Computed values

Compound, Space group, Functional, Result, measured
wurtzite gallium monoarsenide, P63mc, PET-OMAD-S (machine-learned potential), volume 22.7 Å³ per atom, GaAs (F-43m): volume 22.59 Å³/atom (diffraction)
cubic Mn4N (tetramanganese nitride), Pm-3m, r²SCAN, magnetic moment 2.82 μB per atom, saturation moment per atom 0.2 μB (0 K)